Computed values

Calculations on Li2BeSiTe4 in I-4 (at 6 GPa) with PET-OMat-S (machine-learned potential) yield a volume of 24.1 Å³/atom. With PET-MAD-S 1.6+D3(BJ) (machine-learned potential), we obtain for GaHgBr$_{4}$ in P-1 (at 6 gigapascals) a volume of 25.2 Å³/atom. Calculations on WGe$_{2}$ (tungsten digermanide) in I4/mmm (-1% [110] uniaxial strain) with PET-MAD-S 1.6 (machine-learned potential) yield a volume of 14.9 Å³/atom. With r2SCAN meta-GGA, we obtain for FrRbSeS3 in Cm (remark: doubtful: it relaxed to a cell whose proportions differ from the given one's by over 8%) a volume of 32.5 Å³/atom. With PET-OMat-S (machine-learned potential), we obtain for Cu$_{3}$VY$_{2}$ in R-3m a volume of 17.8 Å³/atom. With DFT-LDA, we obtain for Cu$_{2}$TeCl$_{6}$ in R-3 a volume of 21.9 Å³/atom. Calculations on Ba2Bi3 in Immm (+2% biaxial strain in the (001) plane) with r2SCAN+D3(BJ) yield a volume of 39.7 Å³/atom. Experimentally, unstrained Ba2Bi3 (Immm) has a volume of 38.43 Å³/atom (293 K, diffraction). With r2SCAN+D4, we obtain for Be$_{2}$Si$_{2}$PBi$_{3}$ in C2 a volume of 24.0 Å³/atom. Calculations on PdK$_{2}$F$_{3}$Cl in Amm2 with HISS yield a volume of 20.5 Å³/atom. Calculations on Hf3N in R-3c with DFT (PBEsol) yield a volume of 16.9 Å³/atom. With DFT (PBEsol), we obtain for Au$_{3}$CuAg$_{4}$Sb$_{4}$ in I-42m a volume of 20.1 Å³/atom. Calculations on YSi2 in C2/m with r2SCAN+SOC yield a volume of 22.0 Å³/atom. Measurements on YSi2 (P6/mmm) find a volume of 17.53 Å³/atom (diffraction). With HSE06 hybrid DFT, we obtain for BiAuSrBa in F-43m a volume of 34.3 Å³/atom. With PET-OMat-S (machine-learned potential), we obtain for rock-salt magnesium telluride a volume of 26.6 Å³/atom. When MgTe (P63mc) is measured, the volume is 32.42 Å³/atom (diffraction). Calculations on laitakarite (Bi4Se3) in R-3m with SevenNet-0+D3(BJ) (machine-learned potential) yield a volume of 30.1 Å³/atom. When it is measured, the volume is 30.08 Å³/atom (diffraction). Calculations on PdZr$_{2}$H$_{2}$ in I4/mmm with vdW-DF2 yield a volume of 13.9 Å³/atom.